{"formula": "ZrSiO4", "sg": "F-43m", "case": "on the lattice of GeSiO4", "xc": "GGA-PBE", "mean distance to the closest neighbouring atom [angstrom]": 1.576, "mean distance d_avg of the 4 nearest atoms from the Zr site [angstrom]": 1.817}
{"formula": "titanium tin sulfide (TiSnS₄)", "sg": "P2/m, no. 10", "case": "on the lattice of ZrSnS4", "xc": "PBE+D3(BJ)", "mean distance to the closest neighbouring atom [angstrom]": 2.495, "mean distance d_avg of the 6 nearest atoms from the Ti site [angstrom]": 2.478}
{"formula": "tantalum niobium oxide (TaNbO₅)", "sg": "P2₁/m, no. 11", "case": "-4.5% biaxial strain in the (001) plane, other dimensions held", "xc": "GGA-PBEsol", "mean distance to the closest neighbouring atom [angstrom]": 1.870, "d_min(O–first shell) [angstrom]": 1.838, "largest O–ligand distance in the first coordination shell [angstrom]": 2.208}
{"formula": "dimolybdenum carbide", "sg": "Fd3̄m, no. 227", "case": "on the lattice of Ti2C", "xc": "GGA-PBEsol", "mean distance to the closest neighbouring atom [angstrom]": 2.138, "mean distance d_avg of the 3 nearest atoms from the Mo site [angstrom]": 2.138}
{"formula": "molybdenum disulphide", "case": "nanosheet, -0.8% uniaxial strain in its plane, at right angles to a shortest lattice vector", "xc": "GGA-PBEsol", "mean distance to the closest neighbouring atom [angstrom]": 2.384, "z_max − z_min of the atomic positions [angstrom]": 3.124, "d_min(Mo–first shell) [angstrom]": 2.384, "largest Mo–ligand distance in the first coordination shell [angstrom]": 2.391, "in-plane strain perpendicular to the loading direction [%]": 0.191}
{"formula": "intermetallic TiWRu₂", "sg": "P4/mmm, no. 123", "case": "-4.5% biaxial strain in the (001) plane, other dimensions held", "xc": "r²SCAN", "mean distance to the closest neighbouring atom [angstrom]": 2.562, "d_min(Ru–first shell) [angstrom]": 2.524, "largest Ru–ligand distance in the first coordination shell [angstrom]": 3.050}
{"formula": "intermetallic NiCu₂Al₂", "sg": "R3m, no. 160", "case": "on the lattice of AgCu2Al2", "xc": "GGA-PBEsol", "mean distance to the closest neighbouring atom [angstrom]": 2.595, "mean distance d_avg of the 12 nearest atoms from the Ni site [angstrom]": 2.665}
{"formula": "In4SbAs2P", "sg": "P-42m", "case": "-3% biaxial strain in the (110) plane, other dimensions held", "xc": "GGA-PBEsol", "mean distance to the closest neighbouring atom [angstrom]": 2.569, "d_min(As–first shell) [angstrom]": 2.593, "largest As–ligand distance in the first coordination shell [angstrom]": 2.605}
{"formula": "hafnium titanium nitride (HfTi₃N₄)", "sg": "Cmmm, no. 65", "case": "+2.25% shear strain between [100] and [010]", "xc": "r²SCAN", "mean distance to the closest neighbouring atom [angstrom]": 2.143, "d_min(Ti–first shell) [angstrom]": 2.126, "largest Ti–ligand distance in the first coordination shell [angstrom]": 2.162}
{"formula": "AlAsB₃N₃", "sg": "Pmm2, no. 25", "case": "on the lattice of AlB3N3P", "xc": "r2SCAN+D3(BJ)", "mean distance to the closest neighbouring atom [angstrom]": 1.535, "mean distance d_avg of the 3 nearest atoms from the As site [angstrom]": 1.828}
{"formula": "cadmium ferrite", "sg": "I4₁/amd, no. 141", "case": "+2% biaxial strain in the (001) plane, other dimensions held", "xc": "GGA-PBEsol", "mean distance to the closest neighbouring atom [angstrom]": 2.046, "d_min(Fe–first shell) [angstrom]": 2.023, "largest Fe–ligand distance in the first coordination shell [angstrom]": 2.081}
{"formula": "lanthanum platinum silicide (LaPt₂Si)", "sg": "R3̄m, no. 166", "case": "on the lattice of LaNi2Si", "xc": "GGA-PBEsol", "mean distance to the closest neighbouring atom [angstrom]": 2.525, "mean distance d_avg of the 6 nearest atoms from the Pt site [angstrom]": 2.555}
{"formula": "Ga₂STe₂", "case": "nanosheet", "xc": "GGA-PBE", "mean distance to the closest neighbouring atom [angstrom]": 2.718, "z_max − z_min of the atomic positions [angstrom]": 6.390, "unit cell dimension a [angstrom]": 3.813, "mean distance d_avg of the 6 nearest atoms from the Ga site [angstrom]": 2.720}
{"formula": "Ag₂I₂Li₂O", "sg": "I4/mmm, no. 139", "case": "on the lattice of Na2Li2OI2", "xc": "GGA-PBEsol", "mean distance to the closest neighbouring atom [angstrom]": 2.305, "mean distance d_avg of the 2 nearest atoms from the Ag site [angstrom]": 2.333}
{"formula": "lithium iron arsenate", "sg": "Pnma, no. 62", "case": "on the lattice of LiFePO4", "xc": "GGA-PBEsol", "mean distance to the closest neighbouring atom [angstrom]": 1.803, "mean distance d_avg of the 4 nearest atoms from the As site [angstrom]": 1.732}
{"formula": "SSe₃Ti₂", "case": "nanosheet", "xc": "PBE+D3(BJ)", "mean distance to the closest neighbouring atom [angstrom]": 2.475, "z_max − z_min of the atomic positions [angstrom]": 8.966, "unit cell dimension a [angstrom]": 3.448, "b-axis lattice constant [angstrom]": 5.972, "mean distance d_avg of the 6 nearest atoms from the Ti site [angstrom]": 2.513}
{"formula": "intermetallic TiCoAl₂", "sg": "Fm3̄m, no. 225", "case": "on the lattice of FeCoAl2", "xc": "GGA-PBE", "mean distance to the closest neighbouring atom [angstrom]": 2.476, "mean distance d_avg of the 8 nearest atoms from the Ti site [angstrom]": 2.476}
{"formula": "titanium monosilicide", "sg": "Cmmm, no. 65", "case": "-3.6% uniaxial strain along [001], other dimensions held", "xc": "GGA-PBEsol", "mean distance to the closest neighbouring atom [angstrom]": 2.567, "d_min(Si–first shell) [angstrom]": 2.567, "largest Si–ligand distance in the first coordination shell [angstrom]": 2.757}
{"formula": "Fe3ZnC", "sg": "Pm-3m", "case": "+1.6% biaxial strain in the (001) plane, other dimensions held", "xc": "GGA-PBE", "mean distance to the closest neighbouring atom [angstrom]": 2.065, "d_min(C–first shell) [angstrom]": 1.892, "largest C–ligand distance in the first coordination shell [angstrom]": 1.922}
{"formula": "SnSiO4", "sg": "C2", "case": "+3% uniaxial strain along [001], other dimensions held", "xc": "GGA-PBEsol", "mean distance to the closest neighbouring atom [angstrom]": 1.702, "d_min(Sn–first shell) [angstrom]": 1.921, "largest Sn–ligand distance in the first coordination shell [angstrom]": 1.945}
{"formula": "cadmium mercury oxide (CdHgO₂)", "sg": "P4/mmm, no. 123", "case": "+3% biaxial strain in the (001) plane, other dimensions held", "xc": "GGA-PBE", "mean distance to the closest neighbouring atom [angstrom]": 2.425, "d_min(Cd–first shell) [angstrom]": 2.425, "largest Cd–ligand distance in the first coordination shell [angstrom]": 2.508}
{"formula": "BrPSi", "sg": "Ima2, no. 46", "case": "+3% uniaxial strain along [001], other dimensions held", "xc": "PBE+D3(BJ)", "mean distance to the closest neighbouring atom [angstrom]": 2.267, "d_min(P–first shell) [angstrom]": 2.155, "largest P–ligand distance in the first coordination shell [angstrom]": 2.155}
{"formula": "AsCdClSi", "sg": "P3m1, no. 156", "case": "on the lattice of CdSiPCl", "xc": "rev-vdW-DF2", "mean distance to the closest neighbouring atom [angstrom]": 2.495, "average distance from the As site to the atoms in its nearest-neighbour shell [angstrom]": 2.473}
{"formula": "Co3ZnN", "sg": "Pm-3m", "xc": "GGA-PBE", "mean distance to the closest neighbouring atom [angstrom]": 2.027, "unit cell dimension a [angstrom]": 3.743, "mean distance d_avg of the 2 nearest atoms from the Co site [angstrom]": 1.872, "experimental value": "a = 3.764 Å"}